Computed values

| Formula | Symmetry | Case | Method | Remark | Result | observed |
|---|---|---|---|---|---|---|
| ordered Ge₀.₁₂₅Si₀.₈₇₅ | R3m | - | HSE06 | - | formation energy 0.01 eV/atom | - |
| Ag₂Mg₃La | P6/mmm | - | r2SCAN | - | volume 23.3 Å³/atom | - |
| ZrFeCo | Imma | - | r2SCAN | - | volume 14.4 Å³/atom | - |
| rhombohedral barium cerate | R-3c | - | r2SCAN | - | formation energy -3.42 eV/atom | BaCeO3 (Pnma): formation enthalpy = -1690 kJ/mol (298.15 K, solution calorimetry in HCl + KI) |
| CoY₂BaO₅ | Pnma | - | HSE06 | - | largest atomic moment 2.52 μB; magnetisation 0.00 T; lead of parallel spins over the best other order -6 meV per magnetic atom | - |
| InIrDy(11-20) surface | P-62m | slab: large | RPBE | - | adsorption energy of C by RPBE 1.56 eV | - |
| Co₃Fe(111) surface | Pm-3m | - | r2SCAN | on (111), O next to Fe, H to Co and Fe | barrier to splitting adsorbed H2O in r2SCAN 0.75 eV; barrier to splitting gaseous H2O in r2SCAN 0.22 eV; transition-state energy for splitting H2O in r2SCAN 0.218 eV | - |
| Zr₂Ge(332) surface | I4/mcm | - | r2SCAN | - | surface energy 1.99 J/m2 | - |
| Al₁₂Sc₁₁TlN₂₄(11-1) surface | Pm | - | r2SCAN | - | surface energy 1.81 J/m2 | - |
| GaPdLa | Pnma | - | r2SCAN | - | density 8.03 g/cm³; energy above competing phases -27 meV/atom; cohesive energy 4.51 eV/atom; states at Fermi level 0.45 per eV per atom | - |
| SnMn₇Cu₈O₁₆ | P-1 | - | r²SCAN+U | - | shear modulus 43 GPa; Young's modulus 117 GPa | - |
| W₅Nb₄(301) surface | I4/mmm | - | r2SCAN | - | surface energy 2.94 J/m2 | - |
| Cu₂HfSi₂ | I4/mmm | - | r2SCAN | - | elongation of the equilibrium shape 1; flatness of the equilibrium shape 1.099; share of the equilibrium shape on its main form of face 48 %; mean surface energy of the equilibrium shape 1.28 J/m²; formation energy of a 5 nm particle -0.249 eV per atom; sphericity of the equilibrium shape 0.92 | - |
| SnHgAg₂Te₃S(010) surface | Cm | - | the study of adsorption in HSE06 (starting from r²SCAN's structures) | - | adsorption energy of CO by HSE06 -0.07 eV | - |
| NaTbO2 | I41/amd | - | HSE06 | 4f levels left out | theoretical least direct gap 5.65 eV | - |
| lutetium gallium garnet | Ia-3d | ion: Cu, by: interstitial, directions: 1 | r²SCAN (on a learned potential's structures, which DFT didn't relax again where its forces were small, with any size correction from that potential's own relaxations) | - | migration barrier for interstitial Cu along the easiest path 0.387 eV | - |